Simulation summary

- Bi$_{3}$InTe$_{6}$, sheet: HSE06@PBE calculated E$_{gap}$ 0.9 eV
- rhombohedral BaTiO$_{3}$ (space group R3m): GW (G0W0@PBE) calculated E$_{gap}$ 3.9 eV [lab value: BaTiO3 (tetragonal, P4mm): band gap = 3.2 eV]
- hexagonal Li$_{3}$Sb (space group P6$_{3}$/mmc): DFT-r2SCAN calculated E$_{gap}$ 0.8 eV [lab value: band gap = 1.0 eV (hexagonal, n-type)]
- GaAl$_{3}$O$_{6}$ (space group R-3), uniaxial [11-20] strain of +1%: DFT-PBE mean ε$_{trans}$ -0.249 %
- ZrTa$_{7}$C$_{8}$ (space group I4/mmm), (001) biaxial strain, ε$_{∥}$ = +2.4%, ε$_{⊥}$ = 0: MACE-MPA-0 (machine-learned potential) energy difference ΔE with respect to the unstrained lattice 34.28 meV per atom, avg. in-plane stress (+ = tension) 18.87 GPa
- Al3BSb4 (space group R3m): DFT (LDA) mass per unit volume 4.620 g/cc, average distance from each atom to its closest neighbor 2.505 Å, a 4.167 Å, unit-cell parameter c 41.49 Å, average distance from the Sb site to its first coordination shell 2.561 Å
- cristobalite-like BPO$_{4}$, uniaxial [100] strain of +0.5%: PBE+D3(BJ) mean atomic volume 10 Å³/atom [lab value: unstrained BPO4 (I-4): volume = 10.38 Å³/atom (diffraction)]
- Sr$_{2}$TiMnO$_{6}$ (space group P4/mmm), uniaxial [100] strain of -1%: DFT-PBEsol (remark: not the ground state; doubtful) electronic DOS in a window of about ±0.2 eV centered on the Fermi energy 0.091 states/eV per atom, DOS spin polarization near E$_{F}$ 73.78 %
- hcp Nb (space group P6$_{3}$/mmc): DFT (LDA) (remark: without LO-TO splitting) top zone-centre optical mode 247 cm⁻¹
- Fe$_{2}$PtPd (space group Pmmm): EAM (force field) mean atomic volume 13 Å³/atom
- Si$_{3}$C$_{5}$, sheet: PBEsol+D3(BJ) calculated E$_{g}$^dir 1.012 eV
- BaAg$_{2}$Pb (space group R-3m), uniaxial [0001] strain of -2%: DFT-PBEsol mean atomic volume 28 Å³/atom
- ScInN2 (space group R-3m), +2.4% biaxial strain in the (0001) plane: WC energy difference ΔE with respect to the unstrained lattice 17.75 meV per atom, avg. in-plane stress (+ = tension) 9.480 GPa
- YIn$_{2}$N$_{3}$ (space group C2/c), (001) biaxial strain, ε = -4.5%: PBE0@PBE calculated E$_{g}$^dir 2.885 eV
- TiSnS$_{3}$Se, sheet, in-plane strain: +1%, biaxial: PBEsol+SOC (remark: doubtful) WF 5.9 eV
- neodymium nickel carbide (NdNi3C) (space group Pm-3m), at 1.5 GPa: DFT-PBEsol a 3.953 Å, mass per unit volume 8.931 g/cc, average distance from each atom to its closest neighbor 2.140 Å, minimum first-shell coordination distance d$_{min}$ of Nd 2.795 Å, distance from Nd to its farthest first-shell neighbor 2.795 Å, (V − V$_{0}$)/V$_{0}$ -0.877 %